DFT results

When CdI2-type SnSe₂ is calculated with r2SCAN+rVV10, the cell volume per atom is 26.4 Å³ per atom. Experiment gives SnSe2 (P-3m1) a volume of 25.73 Å³/atom (diffraction).
When Bi2VAsO8 (I-4) (+0.8% biaxial strain in the (110) plane) is calculated with PET-OMat-S (machine-learned potential), the cell volume per atom is 13.2 Å³ per atom.
We ran vdW-DF-cx on WReO₆ (tungsten rhenium oxide) (P4/mmm, no. 123) (pressurized to 10 GPa) and found that its cell volume per atom is 13.1 Å³ per atom.
We ran PET-OMAD-S (machine-learned potential) on TiPt (R-3m) and found that its cell volume per atom is 15.2 Å³ per atom. When TiPt (Pm-3m) is measured, the volume is 16.26 Å³/atom (diffraction).
We ran DFT (PBEsol) on Hf₂ZrGeO₈ (Amm2, no. 38) and found that its cell volume per atom is 10.8 Å³ per atom.
We ran DFT (PBE) on HfZr₃Se₈ (hafnium zirconium selenide) (Pmmm, no. 47) and found that its cell volume per atom is 23.6 Å³ per atom.
When face-centered cubic Rh is calculated with DFT (r2SCAN), the cell volume per atom is 13.9 Å³ per atom. Experimentally, it has a volume of 13.75 Å³/atom (diffraction).
When SbNi₂AlO₆ (R3, no. 146) is calculated with DFT (PBE), the cell volume per atom is 10.2 Å³ per atom.
We ran DFT (PBE) on TiGa₃N₄ (titanium gallium nitride) (Pm3̄m, no. 221) and found that its cell volume per atom is 10.0 Å³ per atom.
We ran PET-MAD-S 1.6 (machine-learned potential) on CdZnO2 (P-4m2) and found that its cell volume per atom is 13.8 Å³ per atom.
When Fe₂SeS (Pmc2₁, no. 26) is calculated with MACE-MPA-0 (machine-learned potential), the cell volume per atom is 13.7 Å³ per atom.
When SrScCu10 (P6/mmm) (-3% uniaxial strain along [0001]) is calculated with DFT (PBE), the cell volume per atom is 15.1 Å³ per atom.